First-principles data

Co2SiGe (space group P21), on the lattice of Ru2SiGe
functional: DFT (r2SCAN)
Debye temperature derived from elastic moduli: 347.7 K

H3Se2 (space group P1)
functional: PET-OMAD-S+D3(BJ) (machine-learned potential)
lowest optical-branch frequency at the BZ center (negative for an imaginary mode): 59.13 cm^-1

high-temperature O₅V₃, at 7.5 GPa
functional: DFT-PBEsol
volume: 9.6 Å³ per atom
measured: O5V3 (C2/c) at ambient pressure: volume 10.17 Å³/atom (diffraction)

PbTe₂Zn (space group No. 156)
functional: DFT-PBEsol
volume: 35.2 Å³ per atom